Compound & Symmetry & Case & Method & Remark & Result & experiment \\
\hline
(010)-oriented Pb$_{3}$Se$_{2}$Te surface & P2$_{1}$/m & 6.6 Å film & GGA-PBE & doubtful: it includes the strain energy of another functional's geometry & surface energy 0.47 J/m² & - \\
C40 NbSi2 & P6222 & (0001) surface, 4.4 Å film & LDA & doubtful: it includes the strain energy of another functional's geometry & surface energy 2.41 J/m² & - \\
Al$_{2}$SeS & R3m & 2D slab, 3 layers & PBE+rVV10L & doubtful & ionization potential 5.61 eV & - \\
Ti$_{2}$Mo$_{2}$CN$_{3}$ & Imm2 & - & MACE-MPA-0 (machine-learned potential) & - & shear modulus (Hill average) 124.1 GPa; Young's modulus (Hill average) 327.8 GPa; Poisson's ratio (Hill average) 0.321; longitudinal speed of sound in a polycrystal 8.162 km/s; transverse speed of sound in a polycrystal 4.193 km/s; elastic Debye temperature 647.9 K & - \\
AlBN$_{2}$ & - & 2D slab & LDA & - & electron affinity 2.18 eV & - \\
tetragonal PtS & - & - & LAK & doubtful: it includes the strain energy of another functional's geometry & energy of formation -0.67 eV per atom & formation enthalpy -81.6 kJ/mol, or -0.423 eV/atom (cooperite) \\
(010)-oriented Ge$_{2}$STe surface & Cm & 6.0 Å film & GGA-PBE & - & ionization potential 5.01 eV & - \\
(100)-oriented TiSiGe surface & Fdd2 & 3.7 Å film & GGA-PBEsol & - & surface energy 1.85 J/m² & - \\
WC-type WN & - & O-for-N substitution (ON), 1 in 18 & LDA & - & density of states within about 0.4 eV of the Fermi level 0.451 states/eV per atom & - \\
theta-Al2O3 & C2/m & - & GGA-PBE & - & lattice constant a 11.95 Å; lattice constant b 2.945 Å; lattice constant c 5.679 Å; density 3.491 g/cm³; mean distance to the nearest neighbour 1.806 Å; β of the conventional cell 104.0 ° & a = 11.86, c = 5.63 Å (powder, X-ray diffraction, on the paper's own axes), density 3600 kg/m³ (θ, approximate value) \\
CoNi2Al3 & P21/m & - & PET-OMat-S (machine-learned potential) & - & shear modulus (Hill average) 69.73 GPa; Young's modulus (Hill average) 182.8 GPa & - \\
TiPdGe & P31m & neutral Ti vacancy, 27-atom cell, from the pure elements & r²SCAN & - & defect formation energy 2.38 eV & - \\
PdSi & P213 & (001) surface, 4.8 Å film & MACE-MPA-0 (machine-learned potential) & - & surface energy 0.66 J/m² & - \\
LiZrSiP & P4/nmm & Cd-for-Li substitution (CdLi), 1 in 8 & GGA-PBE & - & density of states within about 0.4 eV of the Fermi level 0.223 states/eV per atom & - \\
orthorhombic Ni$_{2}$Si & - & - & GGA-PBEsol & - & density of states within about 0.4 eV of the Fermi level 0.426 states/eV per atom & - \\
Na2S & Pnma & (001) surface, 4.2 Å film & GGA-PBEsol & - & mean distance to the nearest neighbour 2.627 Å; distance between the film's outermost nuclei 2.347 Å; shortest distance between two atoms 2.621 Å & - \\
CoNiSi2 & Pmc21 & (010) surface, 17.3 Å film & GGA-PBEsol & - & work function 4.25 eV & - \\
Ga3AlP2As2 & R3m & (11-20) surface, 7.9 Å film & r²SCAN & doubtful: it includes the strain energy of another functional's geometry & surface energy 0.82 J/m² & - \\
(11-20)-oriented GeSi$_{3}$ surface & P3m1 & 5.8 Å film, hydrogen-capped & GGA-PBEsol & - & distance between the film's outermost nuclei other than H 3.866 Å; shortest distance between two atoms other than H 2.342 Å & - \\
(11-20)-oriented Ge$_{5}$Si$_{2}$C surface & P3m1 & 5.6 Å film & GGA-PBEsol & - & mean distance to the nearest neighbour 2.236 Å; distance between the film's outermost nuclei 4.892 Å; shortest distance between two atoms 1.609 Å & - \\
ZnSe & - & (110)-oriented slab, about 8 Å thick & GGA-PBEsol & - & ionization potential 5.69 eV & - \\
(001)-oriented tetragonal PbWO$_{4}$ surface & - & 11.6 Å film & RPBE & doubtful: it includes the strain energy of another functional's geometry & surface energy 0.04 J/m² & - \\
Bi$_{3}$SbS$_{6}$ & - & 2D slab & HSE06@PBE & doubtful & electron affinity 4.12 eV & - \\
ordered Sc0.25In0.75N & Pm-3m, No. 221 & mercury atom occupying a scandium lattice site, 1 in 4 & mBJ & - & net spin moment of the cell 1 μB; largest spin moment on one atom 0.126 μB & - \\